Calculated properties

PET-OMAD-S (machine-learned potential) run on trigonal PtZnSn₂ in P-3m1 finished: G_Hill = 22.54 GPa, Young's modulus (Voigt–Reuss–Hill average) = 61.80 GPa, single-crystal elastic constant C11 = 97.55 GPa, single-crystal elastic constant C12 = 72.03 GPa, single-crystal elastic constant C13 = 55.72 GPa, single-crystal elastic constant C33 = 164.3 GPa
SevenNet-0 (machine-learned potential) run on rhombohedral Al₅P₂As₃ in R3m finished: G_Hill = 35.79 GPa, Young's modulus (Voigt–Reuss–Hill average) = 92.96 GPa, single-crystal elastic constant C11 = 131.1 GPa, single-crystal elastic constant C12 = 54.22 GPa, single-crystal elastic constant C13 = 47.23 GPa, single-crystal elastic constant C33 = 133.5 GPa
PET-OMat-S (machine-learned potential) run on gamma′-TiNi₃ finished: G_Hill = 92.43 GPa, Young's modulus (Voigt–Reuss–Hill average) = 239.2 GPa, highest phonon frequency at q = 0 for the cell used in the calculation = 270.8 cm-1, ΔE_mix vs. Fm-3m Ti and Fm-3m Ni = -478.4 meV/atom, isotropic Poisson ratio (VRH) = 0.294, longitudinal wave velocity of the polycrystalline aggregate = 6.307 km/s
PET-OMat-S (machine-learned potential) run on face-centered cubic Al finished: G_Hill = 26.90 GPa, Young's modulus (Voigt–Reuss–Hill average) = 72.19 GPa, single-crystal elastic constant C11 = 104.8 GPa, single-crystal elastic constant C12 = 61.78 GPa, single-crystal elastic constant C44 = 31.21 GPa, isotropic Poisson ratio (VRH) = 0.342 [experiment: shear modulus = 25 GPa, Young's modulus = 71 GPa (face-centered cubic), C11 = 106.75 GPa (single crystal, 298 K), C12 = 61.3 GPa (fcc), C44 = 28 GPa (fcc, single crystal, 300 K, literature measurements), Poisson's ratio = 0.33 (fcc)]
SevenNet-0 (machine-learned potential) run on monoclinic MgCuZn₂O₄ in Pm finished: G_Hill = 29.35 GPa, Young's modulus (Voigt–Reuss–Hill average) = 81.63 GPa, highest phonon frequency at q = 0 for the cell used in the calculation = 516.1 cm-1, isotropic Poisson ratio (VRH) = 0.391, longitudinal wave velocity of the polycrystalline aggregate = 5.846 km/s, shear sound speed (polycrystalline) = 2.476 km/s
SevenNet-l3i5 (machine-learned potential) run on RuGeO4 in Cmmm finished: G_Hill = 85.31 GPa, Young's modulus (Voigt–Reuss–Hill average) = 227.2 GPa, isotropic Poisson ratio (VRH) = 0.331, longitudinal wave velocity of the polycrystalline aggregate = 7.305 km/s, shear sound speed (polycrystalline) = 3.669 km/s, Debye temperature (elastic) = 561.6 K
SevenNet-0 (machine-learned potential) run on orthorhombic GaTaO₄ in Cmc2₁ finished: G_Hill = 46.88 GPa, Young's modulus (Voigt–Reuss–Hill average) = 123.6 GPa, highest phonon frequency at q = 0 for the cell used in the calculation = 939.7 cm-1, isotropic Poisson ratio (VRH) = 0.318, longitudinal wave velocity of the polycrystalline aggregate = 5.120 km/s, shear sound speed (polycrystalline) = 2.644 km/s
PET-OMat-S (machine-learned potential) run on rhombohedral RuCoNi₂Si₈ in R-3m finished: G_Hill = 37.72 GPa, Young's modulus (Voigt–Reuss–Hill average) = 104.5 GPa, single-crystal elastic constant C11 = 195.5 GPa, single-crystal elastic constant C12 = 124.4 GPa, single-crystal elastic constant C13 = 125.2 GPa, single-crystal elastic constant C33 = 224.4 GPa